Calculated properties

PBE+U run on Eu5Cl2Br8 in P4/n finished: maximum local spin moment = 6.740 μ_B
GGA-PBE run on cadmium sulphide in P6₃mc, applied [11-20]–[1-100] shear of +3.6% finished: hole conductivity effective mass (directional harmonic mean) = 0.319 mₑ, energy relative to the unstrained structure = 1.776 meV atom⁻¹, shear stress component = 0.593 GPa; vs experiment: unstrained CdS (phase not stated): hole mass = 0.8 m_e (weighted average)
GGA-PBE run on RbLiTa2O6 in R3m finished: electron band mass = 0.70 mₑ
GGA-PBE run on hcp gold, +0.8% equibiaxial strain in (11-20) finished: strain along the (11-20) plane normal = -1.737 %
DFT-LDA run on lithium vanadium disulfide in C2/m (remark: doubtful: it includes the strain energy of another functional's geometry) finished: formation enthalpy = -1.36 eV/atom
HSE06@PBE run on WZ gallium arsenide, uniaxial [1-100] strain of -0.8% finished: computed lowest direct bandgap = 1.100 eV; vs experiment: unstrained GaAs (F-43m): band gap = 1.4 eV (300 K)
GW (G₀W₀@PBE) run on AlB₅N₆ in P3m1 finished: computed VBM–CBM gap = 4.74 eV
vdW-DF-cx run on Ge₃C in P2₁/m (remark: doubtful: it includes the strain energy of another functional's geometry) finished: formation enthalpy = 0.80 eV/atom
r2SCAN meta-GGA run on TaInSb₂O in C2/m, at a pressure of 12 GPa (remark: doubtful) finished: electronic DOS in a window of about ±0.2 eV centered on the Fermi energy = 0.067 states/eV per atom
PBE+D3(BJ) run on Bi₄Ba₈OH₂ in I4/mmm finished: volume = 35.7 Å3/atom
DFT-LDA run on NiHfGe₂Si₂ in F222 finished: electronic DOS in a window of about ±0.2 eV centered on the Fermi energy = 0.542 states/eV per atom
GGA-PBEsol run on ordered Sn₀.₁Ge₀.₁Si₀.₈C in Pm finished: shortest C–neighbor distance in the first coordination shell = 1.852 angstrom, maximum first-shell bond length around carbon = 2.135 angstrom
DFT-LDA run on KRb₂AsF₆ in Fm-3m, applied [001]–[110] shear of +0.75% (remark: doubtful) finished: hole conductivity effective mass (directional harmonic mean) = 1.862 mₑ
GGA-PBE run on Li2SrNb2O7 in I4/mmm finished: computed VBM–CBM gap = 1.50 eV
MACE-MPA-0+D3(BJ) (machine-learned potential) run on SnMgO₂ in Pmm2, Pmm2 configuration, 75% heteroatomic pairs (remark: doubtful: it relaxed to a cell whose proportions differ from the given one's by over 8%) finished: energy per atom referenced to the Imma atomic arrangement = 12.71 meV atom⁻¹
MS2 run on FeLaSr₂O₆ in R-3 finished: net magnetic moment μ = 0.30 μB per atom
vdW-DF-cx run on ordered In₀.₅Ga₀.₅S in R3m finished: volume = 24.1 Å3/atom
GGA-PBE run on MgCu2GeTe4 in I-4, on the lattice of MgCu2SnTe4 finished: average nearest-neighbour interatomic distance = 2.673 angstrom, average Ge-site bond length (4 nearest neighbors) = 2.730 angstrom
GGA-PBEsol run on anatase TiO2 in I41/amd, +1.2% uniaxial strain along [001] finished: lattice constant a = 3.760 angstrom, unit cell dimension c = 9.667 angstrom, calculated density = 3.882 g cm⁻³, average nearest-neighbour interatomic distance = 1.927 angstrom, shortest O–neighbor distance in the first coordination shell = 1.927 angstrom, maximum first-shell bond length around oxygen = 1.993 angstrom; vs experiment: unstrained TiO2 (anatase, I41/amd): a = 3.782, c = 9.502 Å (single crystal, diffraction), density = 3.9 g/cm³
GGA-PBE run on lithium phosphate in Pmn2₁, constrained to the Li₃VO₄ lattice finished: hole conductivity effective mass (directional harmonic mean) = 3.515 mₑ
GGA-PBEsol run on ordered Mg₀.₅Zn₀.₅O in P4/mmm finished: lattice constant a = 3.004 angstrom, unit cell dimension c = 4.238 angstrom, calculated density = 5.283 g cm⁻³, average nearest-neighbour interatomic distance = 2.119 angstrom, shortest Zn–neighbor distance in the first coordination shell = 2.119 angstrom, maximum first-shell bond length around zinc = 2.124 angstrom
PET-MAD-S 1.6 (machine-learned potential) run on Mg3In3Si2 in Pm, -3.6% biaxial strain in the (001) plane finished: energy relative to the unstrained structure = 17.24 meV atom⁻¹, avg. in-plane stress (+ = tension) = -3.656 GPa
DFT-LDA run on CuMo in P4/mmm finished: volume = 13.1 Å3/atom
GGA-PBEsol run on FePO4 in Cmcm (remark: not the ground state) finished: formation enthalpy = -1.85 eV/atom; vs experiment: FePO4 (phase not stated): formation enthalpy = -1297 kJ/mol